TbVO4 (I41/amd)
functional: optB88-vdW
incompressibility: 137 GPa
expt.: bulk modulus = 122 GPa (zircon, powder, 300 K, high-pressure synchrotron XRD)